First-principles data

Cs2MgPbSe2S2 (space group C2) by DD-RSH-CAM → calculated band gap E_g 3.05 eV
Cs2RbTlPd2S4 (space group Cm), +2.25% shear, axes [001] and [010] by GGA-PBEsol → lowest zone-centre optic mode frequency (negative when imaginary) 32.93 cm⁻¹
Ta2Sn (space group I4/mmm) by rSCAN (remark: doubtful: it includes the strain energy of another functional's geometry) → formation energy -0.04 eV/atom
Ge5SSe4 (space group C2/m) by PET-MAD-S 1.6 (machine-learned potential) → lowest zone-centre optic mode frequency (negative when imaginary) -117.3 cm⁻¹
AlYZn4 (space group P6/mmm) by MACE-MPA-0 (machine-learned potential) (remark: without LO-TO splitting) → highest phonon wavenumber at q = 0 (without LO–TO splitting) 201 cm⁻¹
Pb5Ge3Si2 (space group R3m) by r²SCAN → V/N 28.6 Å3/atom
Ir2CuZn4 (space group Cmmm) by GGA-PBEsol (remark: without LO-TO splitting) → highest phonon wavenumber at q = 0 (without LO–TO splitting) 263 cm⁻¹
NaAgAl2S4 (space group I-4), (001) plane strained biaxially by +2%, remaining dimensions unchanged by HSE → calculated direct band gap 3.673 eV, E_strain 6.518 meV per atom, avg. in-plane stress (+ = tension) 2.251 GPa
AlB4N5 (space group R3m), +0.5% biaxial strain parallel to (0001) by PET-OMat-S+D3(BJ) (machine-learned potential) → V/N 6.8 Å3/atom
Pd2In3 (space group P-3m1), uniaxial strain ε = -2.4% along [0001] by HSE → calculated band gap E_g 0.00 eV
In3Al2N4As (space group R3m), -1% biaxial strain parallel to (10-10) by HSE → V/N 15.4 Å3/atom
CsAgAsCl6 (space group C2), uniaxial strain ε = -0.5% along [001] by PET-OMAD-S (machine-learned potential) (remark: without LO-TO splitting) → highest phonon wavenumber at q = 0 (without LO–TO splitting) 274 cm⁻¹
Mo2SiGe3 (space group Cm) by LDA (remark: doubtful: the average over energy may be far from the value at the Fermi level itself, and can even change the other way) → N(E) within ~0.2 eV of E_F 0.185 states/eV per atom
RbMgH2F (space group P4/mmm), ε = +2.25% along [110], all other strain components zero by DD-RSH-CAM → calculated band gap E_g 5.40 eV
PbBr2 (space group P3m1) by rev-vdW-DF2 → calculated band gap E_g 2.41 eV; vs expt.: PbBr2 (Pnma): band gap 4.1 eV (8 K, two-photon excitation spectroscopy)
NiAuAg2 (space group R3m) by AM05 → N(E) within ~0.2 eV of E_F 0.689 states/eV per atom, average Fermi velocity 4.584 10⁵ m/s, spin polarisation near the Fermi level -39.16 %, maximum local spin moment 0.336 Bohr magnetons
Cr2GaC (space group C2/m) by r²SCAN (remark: doubtful) → highest Gamma-point phonon wavenumber of the calculated cell 647.2 cm⁻¹
Y2AsBi (space group P4/nmm) by LDA → N(E) within ~0.2 eV of E_F 0.251 states/eV per atom
Cs2CuAuO4 (space group Amm2) by MACE-MPA-0+D3(BJ) (machine-learned potential) (remark: doubtful: it relaxed to a cell whose proportions differ from the given one's by over 8%) → formation energy -1.02 eV/atom
Sc2InSe (space group R3m) by MACE-MPA-0 (machine-learned potential) → formation energy -0.95 eV/atom
Pb2Zn3S2Te3 (space group R3m) by PET-OMat-S (machine-learned potential) (remark: without LO-TO splitting) → highest phonon wavenumber at q = 0 (without LO–TO splitting) 276 cm⁻¹
BaAg2Sn2 (space group I4/mmm) by HSE → calculated band gap E_g 0.00 eV
beta-PbO2 (space group P42/mnm), +2.4% biaxial strain parallel to (100) by PET-OMAD-S (machine-learned potential) → V/N 14.4 Å3/atom; vs expt.: unstrained PbO2 (P42/mnm): volume 13.87 Å³/atom (diffraction)
AlB3Sb2As2 (space group Cm) by GGA-PBEsol → V/N 17.9 Å3/atom